Simulation summary

Task: estimate the r2SCAN result for CaZn3Au4 (space group P4/mmm).
Answer: V/N 17.5 Å³ per atom

Q: What does HSE06 give for L10 MnPd (space group P4/mmm) ([110] axis strained uniaxially by -1.5%)?
A: The V/N is 15.5 Å³ per atom.
Measurements on unstrained MnPd (P4/mmm) find a volume of 14.84 Å³/atom (diffraction).

Task: estimate the LDA result for CdPt5Sb (space group P4/mmm).
Answer: V/N 16.9 Å³ per atom

Task: estimate the rVV10 result for GaSb3STe5 (space group R3m) (at 1 GPa).
Answer: V/N 30.2 Å³ per atom

Task: estimate the PET-OMAD-S (machine-learned potential) result for Ba2HgAsSb (space group P21/m).
Answer: V/N 35.6 Å³ per atom

Q: What does HSE06 give for WAlO4 (space group C2/m) (ε_biax = -2% in the (001) plane)?
A: The V/N is 9.6 Å³ per atom.
Measurements on unstrained WAlO4 (C2/m) find a volume of 9.78 Å³/atom (diffraction).

Task: estimate the PET-OMAD-S (machine-learned potential) result for YFe2Si2 (space group I4/mmm).
Answer: V/N 14.5 Å³ per atom

Task: estimate the WC result for YAuAgIn (space group F-43m).
Answer: V/N 20.5 Å³ per atom

Q: What does r2SCAN give for BaMg2H6 (space group P4/mmm)?
A: The V/N is 13.8 Å³ per atom.

Task: estimate the TM result for BaSrCa2P2O (space group I4mm) ([001] axis strained uniaxially by +0.5%).
Answer: V/N 24.5 Å³ per atom

Q: What does MACE-MPA-0 (machine-learned potential) give for YAlCO (space group R-3m)?
A: The V/N is 13.6 Å³ per atom.

Task: estimate the AM05 result for Cs2NaZnF6 (space group Fm-3m) (at 8 GPa).
Answer: V/N 14.6 Å³ per atom